1. Ge1 Mg1 O3 [R-3, rhombohedral], in the unit cell of MgSnO₃: rigid-ion Morse (force field) elastic stiffness constant C44 20.95 GPa, Poisson's ratio (Voigt–Reuss–Hill average) 0.295, longitudinal wave velocity of the polycrystalline aggregate 5.487 km s⁻¹, S-wave velocity of the polycrystalline material 2.958 km s⁻¹, Debye temperature (elastic) 436.2 K; vs measured: unstrained Ge1 Mg1 O3 (ilmenite structure, R-3): longitudinal speed of sound 7.97 km/s (polycrystal), transverse speed of sound 4.21 km/s (polycrystal)
2. Li2 Pd1 Pt1 Zn4 [R-3m, rhombohedral]: MACE-MPA-0 (machine-learned potential) elastic stiffness constant C44 23.16 GPa
3. Pb3 S4 Sn1 [P4/mmm, tetragonal]: SevenNet-0 (machine-learned potential) elastic stiffness constant C44 12.92 GPa, Poisson's ratio (Voigt–Reuss–Hill average) 0.307, longitudinal wave velocity of the polycrystalline aggregate 3.422 km s⁻¹, S-wave velocity of the polycrystalline material 1.807 km s⁻¹, Debye temperature (elastic) 201.6 K
4. Si1 Ta1 [P6₃/mmc, hexagonal]: SevenNet-l3i5 (machine-learned potential) (remark: doubtful: it relaxed to a cell whose proportions differ from the given one's by over 8%) elastic stiffness constant C44 159.9 GPa, Poisson's ratio (Voigt–Reuss–Hill average) 0.311, longitudinal wave velocity of the polycrystalline aggregate 5.187 km s⁻¹, S-wave velocity of the polycrystalline material 2.718 km s⁻¹, Debye temperature (elastic) 355.9 K
5. Ag1 Co1 [P-6m2, hexagonal]: EAM (force field) elastic stiffness constant C44 37.50 GPa, Poisson's ratio (Voigt–Reuss–Hill average) 0.355, longitudinal wave velocity of the polycrystalline aggregate 4.590 km s⁻¹, S-wave velocity of the polycrystalline material 2.174 km s⁻¹, Debye temperature (elastic) 300.2 K
6. Co5 Ni2 Pt3 [P3m1, trigonal]: EAM (force field) elastic stiffness constant C44 59.70 GPa, Poisson's ratio (Voigt–Reuss–Hill average) 0.360, longitudinal wave velocity of the polycrystalline aggregate 4.477 km s⁻¹, S-wave velocity of the polycrystalline material 2.093 km s⁻¹, Debye temperature (elastic) 302.6 K
7. As1 Ga2 Sb1 [P-4m2, tetragonal], in the unit cell of In₂AsSb: MACE-MPA-0 (machine-learned potential) elastic stiffness constant C44 26.65 GPa, Poisson's ratio (Voigt–Reuss–Hill average) 0.065, longitudinal wave velocity of the polycrystalline aggregate 3.377 km s⁻¹, S-wave velocity of the polycrystalline material 2.303 km s⁻¹, Debye temperature (elastic) 233.1 K
8. 4H-Ge [P6₃/mmc, hexagonal], initial symmetry P63/mmc: MACE-MPA-0 (machine-learned potential) elastic stiffness constant C44 39.83 GPa, Poisson's ratio (Voigt–Reuss–Hill average) 0.253, H_V (empirical estimate) 6.801 GPa, longitudinal wave velocity of the polycrystalline aggregate 5.151 km s⁻¹, S-wave velocity of the polycrystalline material 2.963 km s⁻¹, Debye temperature (elastic) 342.0 K; vs measured: Ge (Fd-3m): Poisson's ratio 0.27 (298 K), microindentation hardness 7.644 GPa, longitudinal speed of sound 5.4 km/s; Ge (cubic, Fd-3m): transverse speed of sound 3.2 km/s; Ge (diamond, Fd-3m): Debye temperature 378 K (0 K)
9. Hf1 O8 Ru2 V1 [P-4m2, tetragonal]: PET-OMat-S (machine-learned potential) elastic stiffness constant C44 30.28 GPa, Poisson's ratio (Voigt–Reuss–Hill average) 0.385, longitudinal wave velocity of the polycrystalline aggregate 6.022 km s⁻¹, S-wave velocity of the polycrystalline material 2.605 km s⁻¹, Debye temperature (elastic) 376.8 K
10. Pd: PBE elastic stiffness constant C44 66.98 GPa; vs measured: C44 71.6 GPa (fcc)
11. As1 Nb1 [I4₁md, tetragonal]: LAK elastic stiffness constant C44 66.10 GPa, Poisson's ratio (Voigt–Reuss–Hill average) 0.281, longitudinal wave velocity of the polycrystalline aggregate 5.874 km s⁻¹, S-wave velocity of the polycrystalline material 3.240 km s⁻¹, Debye temperature (elastic) 407.9 K; vs measured: Debye temperature 450 K (Weyl semimetal phase, single crystal, calorimetric, thermal relaxation calorimetry)
12. Br1 I1 K2 [P4/mmm, tetragonal]: SevenNet-0 (machine-learned potential) elastic stiffness constant C44 2.14 GPa
13. Al1 B2 P2 Sb1 [P3m1, trigonal]: MACE-MPA-0 (machine-learned potential) elastic stiffness constant C44 41.62 GPa, Poisson's ratio (Voigt–Reuss–Hill average) 0.305, H_V (empirical estimate) 6.473 GPa, longitudinal wave velocity of the polycrystalline aggregate 6.370 km s⁻¹, S-wave velocity of the polycrystalline material 3.377 km s⁻¹, Debye temperature (elastic) 436.1 K
14. As1 Nb1 O6 Sr2 [P4/mmm, tetragonal]: SevenNet-l3i5 (machine-learned potential) elastic stiffness constant C44 51.02 GPa
15. Mo1 O12 S3 [R-3, rhombohedral]: PET-OMAD-S (machine-learned potential) elastic stiffness constant C44 141.9 GPa, Poisson's ratio (Voigt–Reuss–Hill average) 0.081, longitudinal wave velocity of the polycrystalline aggregate 7.374 km s⁻¹, S-wave velocity of the polycrystalline material 4.980 km s⁻¹, Debye temperature (elastic) 755.5 K
16. Cu1 La2 S4 [I4/mmm, tetragonal]: SevenNet-0 (machine-learned potential) elastic stiffness constant C44 22.31 GPa, Poisson's ratio (Voigt–Reuss–Hill average) 0.363, longitudinal wave velocity of the polycrystalline aggregate 4.897 km s⁻¹, S-wave velocity of the polycrystalline material 2.273 km s⁻¹, Debye temperature (elastic) 272.6 K
17. Al1 As1 Ga2 P2 [P3m1, trigonal]: PET-MAD-S 1.6 (machine-learned potential) elastic stiffness constant C44 40.32 GPa
18. O3 Sn1 Zn1 [R-3, rhombohedral], in the unit cell of ZnGeO₃: rigid-ion Morse (force field) elastic stiffness constant C44 120.9 GPa
19. Ba1 Cd1 Pt1 [P-6m2, hexagonal]: MACE-MPA-0 (machine-learned potential) elastic stiffness constant C44 21.19 GPa, Poisson's ratio (Voigt–Reuss–Hill average) 0.375
20. Bi1 Li3 [P6₃/mmc, hexagonal]: PET-OMAD-S (machine-learned potential) elastic stiffness constant C44 11.69 GPa, Poisson's ratio (Voigt–Reuss–Hill average) 0.183, longitudinal wave velocity of the polycrystalline aggregate 3.271 km s⁻¹, S-wave velocity of the polycrystalline material 2.038 km s⁻¹, Debye temperature (elastic) 243.9 K
21. Li2 Nb1 O6 V1 [R-3, rhombohedral]: PET-OMAD-S (machine-learned potential) elastic stiffness constant C44 102.6 GPa, Poisson's ratio (Voigt–Reuss–Hill average) 0.225, longitudinal wave velocity of the polycrystalline aggregate 7.987 km s⁻¹, S-wave velocity of the polycrystalline material 4.755 km s⁻¹, Debye temperature (elastic) 732.3 K
22. Cu1 O6 Zn5 [P3m1, trigonal]: SevenNet-l3i5 (machine-learned potential) elastic stiffness constant C44 24.50 GPa
23. In1 Nb1 S4 [R-3m, rhombohedral]: PET-OMat-S (machine-learned potential) elastic stiffness constant C44 22.96 GPa
24. wurtzite BeSe [P63mc]: PBE+D3 (remark: doubtful) elastic stiffness constant C44 42.24 GPa
25. Co2 Cu1 Ni1 [P4/mmm, tetragonal]: EAM (force field) elastic stiffness constant C44 105.3 GPa, Poisson's ratio (Voigt–Reuss–Hill average) 0.320, longitudinal wave velocity of the polycrystalline aggregate 5.412 km s⁻¹, S-wave velocity of the polycrystalline material 2.784 km s⁻¹, Debye temperature (elastic) 414.5 K
26. Cu [Fm-3m]: PBEsol elastic stiffness constant C44 91.71 GPa; vs measured: C44 75.5 GPa
27. Pb3 Se4 Sn1 [P4/mmm, tetragonal]: PBE (remark: doubtful) elastic stiffness constant C44 14.53 GPa, Poisson's ratio (Voigt–Reuss–Hill average) 0.271, longitudinal wave velocity of the polycrystalline aggregate 3.274 km s⁻¹, S-wave velocity of the polycrystalline material 1.834 km s⁻¹, Debye temperature (elastic) 196.7 K
28. Hg2 S1 Te2 Zn1 [P3m1, trigonal]: MACE-MPA-0+D3(BJ) (machine-learned potential) elastic stiffness constant C44 8.97 GPa, Poisson's ratio (Voigt–Reuss–Hill average) 0.404, longitudinal wave velocity of the polycrystalline aggregate 2.750 km s⁻¹, S-wave velocity of the polycrystalline material 1.102 km s⁻¹, Debye temperature (elastic) 119.7 K
29. As1 Ti1 [Fm-3m, cubic]: PBE elastic stiffness constant C44 39.72 GPa, Poisson's ratio (Voigt–Reuss–Hill average) 0.272, longitudinal wave velocity of the polycrystalline aggregate 5.864 km s⁻¹, S-wave velocity of the polycrystalline material 3.281 km s⁻¹, Debye temperature (elastic) 418.6 K
30. Br6 Cs2 Hg1 Pb1 [P4/mmm, tetragonal]: PET-OMat-S (machine-learned potential) elastic stiffness constant C44 5.60 GPa, Poisson's ratio (Voigt–Reuss–Hill average) 0.317, longitudinal wave velocity of the polycrystalline aggregate 2.516 km s⁻¹, S-wave velocity of the polycrystalline material 1.303 km s⁻¹, Debye temperature (elastic) 126.9 K
31. O4 Si1 Ti1 [P-42₁m, tetragonal]: SevenNet-0 (machine-learned potential) elastic stiffness constant C44 131.6 GPa, Poisson's ratio (Voigt–Reuss–Hill average) 0.269, longitudinal wave velocity of the polycrystalline aggregate 10.06 km s⁻¹, S-wave velocity of the polycrystalline material 5.657 km s⁻¹, Debye temperature (elastic) 890.6 K
32. Ga2 Li1 [P6/mmm, hexagonal]: PBEsol elastic stiffness constant C44 9.94 GPa, Poisson's ratio (Voigt–Reuss–Hill average) 0.322, longitudinal wave velocity of the polycrystalline aggregate 3.989 km s⁻¹, S-wave velocity of the polycrystalline material 2.044 km s⁻¹, Debye temperature (elastic) 265.8 K